Simulation summary

formula  space group  case  method  remark  result  experiment
ScZr2Ge6  P6/mmm  -  HSE06 hybrid DFT  -  density of states within about 0.2 eV of the Fermi level 0.468 states/eV per atom  -
Nb2CuCS2  P3m1  2.5 GPa  r2SCAN meta-GGA  -  volume 14.5 Å³/atom  -
MnCoIrSn  Pmmm  -  DFT (PBEsol)  without LO-TO splitting  top optical phonon 248 cm-1  -
In4S4TeSe  Imm2  -  DFT (PBEsol)  -  lowest optical phonon at the zone centre (negative if imaginary) 32.73 cm⁻¹; mean electronic relative permittivity 5.633; long-wavelength refractive index (mean over directions) 2.373  -
InGa3N2As2  R3m  -  PET-MAD-S 1.6 (machine-learned potential)  -  volume 17.8 Å³/atom  -
CsInS2  R-3m  -  vdW-DF2  -  shear modulus (Hill average) 15.61 GPa; Young's modulus (Hill average) 41.04 GPa; elastic constant C11 51.52 GPa; elastic constant C12 31.75 GPa; elastic constant C13 23.09 GPa  -
CrSiTe3  R-3  uniaxial strain ε = +2.4% along [1-100]  DFT-LDA  -  largest spin moment on one atom 3.003 μB  unstrained CrSiTe3 (rhombohedral van der Waals layered, R-3): ordered moment 2.8 μB (single crystal, for Cr, 2 K, isothermal magnetization)
AgCdAlTe3  Cm  -  HSE06 hybrid DFT  -  lowest optical phonon at the zone centre (negative if imaginary) 32.84 cm⁻¹  -
ZrRuCuZn  Pmmm  -  DFT (PBEsol)  -  bulk modulus 165 GPa  -
Ba2SrCaTe4  Cmmm  -  TASK  doubtful  mean electron mass 0.38 m_e  -
Sr2LaCu  P4mm  -  mBEEF  -  energy of formation 0.01 eV/atom  -
fcc Cu  -  -  DFT (PBEsol)  -  density 9.290 g/cm³; mean distance to the nearest neighbour 2.523 Å; lattice constant a 3.568 Å; mean distance from the Cu site to its 12 nearest neighbours 2.523 Å  density 8.96 g/cm³ (cubic, 298 K), a = 3.6 Å